Calculated properties

| compound | space group | system | theory | remark | atomic volume [Å³/atom] | experimental value |
|---|---|---|---|---|---|---|
| HgCd₇S₆Se₂ | P3m1 | - | r2SCAN-L | - | 26.6 | - |
| Pt₂Sn₃ | R-3c | - | r²SCAN | - | 23.0 | Pt2Sn3 (P63/mmc): volume 21.08 Å³/atom (diffraction) |
| Fe₅Ir | Amm2 | - | SevenNet-0 (machine-learned potential) | doubtful: it relaxed to a cell whose proportions differ from the given one's by over 8% | 12.0 | - |
| MoCr₄In | F-43m | - | HSEsol | - | 12.9 | - |
| FeSi-type ruthenium monosilicide | P2₁3 | ε_[110] = +2.4%, uniaxial | GGA-PBEsol | - | 13.0 | - |
| CdHgSeTe | Pmm2 | +1% (010) biaxial strain | LAK | - | 34.7 | - |
| Ni₅Sn | C2/m | - | GGA-PBEsol | - | 11.8 | - |
| Na₃Ga | P4/mmm | - | MS-B86bl | - | 29.7 | - |
| HfZr₃Sb₂As₂ | P3m1 | - | optB86b-vdW | - | 22.0 | - |
| B11 TiAu | P4/nmm | ε_[001] = +0.8%, uniaxial | vdW-DF | - | 17.9 | unstrained TiAu (Pm-3m): volume 17.23 Å³/atom (diffraction) |
| MnFe₁₁Pt₂Pd₂ | Amm2 | - | GGA-PBEsol | - | 12.5 | - |
| BaWSe₃ | Pm-3m | - | r²SCAN | - | 25.5 | - |
| C₁₄H₁₄N₄Se₆ | P-1 | - | rVV10 | - | 11.5 | - |
| UAgAl | P6₃/mmc | - | SevenNet-l3i5 (machine-learned potential) | - | 19.9 | - |
| Li₁₄Mn₂O₉ | P-3 | +2% (0001) biaxial strain | HISS | - | 9.5 | - |
| WRuNi2 | I4/mmm | - | r²SCAN | - | 12.5 | - |
| CrMoO₆ | P4/mmm | at a pressure of 5 GPa | MACE-MPA-0 (machine-learned potential) | - | 13.2 | - |
| In2Al6As7P | P3m1 | - | GGA-PBEsol | - | 23.8 | - |
| MnPtCu₂ | P4/mmm | - | SevenNet-0 (machine-learned potential) | - | 13.4 | - |
| Rh2NiAl4 | R-3m | -4.5% biaxial strain in the (0001) plane | HSE | - | 13.4 | - |
| PtAg3 | Pm-3m | at 12 GPa | GGA-PBEsol | - | 15.1 | - |
| Ni₅AgCu₄Al₂ | Cm | - | GGA-PBEsol | - | 11.6 | - |
| CdHg₃MgSe₅ | Imm2 | - | r2SCAN+D4 | - | 28.5 | - |
| CuAu5 | C2/m | - | EAM (force field) | - | 16.2 | - |